First-principles data

## scandium oxysulfide (space group No. 164)
r2SCAN results
V/N: 13.5 A^3/atom
experiment: Sc2O2S (P63/mmc): volume 13.43 Å³/atom (diffraction)

## V3Cr2OsSi2 (space group Pmm2)
r2SCAN results
V/N: 12.5 A^3/atom

## KScP2S7 (space group No. 5)
HSEsol results
V/N: 24.6 A^3/atom

## Ti2PSe2 (space group No. 166)
r²SCAN+rVV10 results
V/N: 19.1 A^3/atom